compound & symmetry & functional & result & experiment \\
\hline
TaW2Nb & Pmmm & PET-MAD-S 1.6 (machine-learned potential) & bulk modulus B$_{0}$ 183 GPa & - \\
lithium aluminium oxide & P3m1 & MACE-MPA-0 (machine-learned potential) & volume per atom 10.3 A^3/atom & LiAlO2 (P41212): volume = 10.43 Å³/atom (345 K, diffraction) \\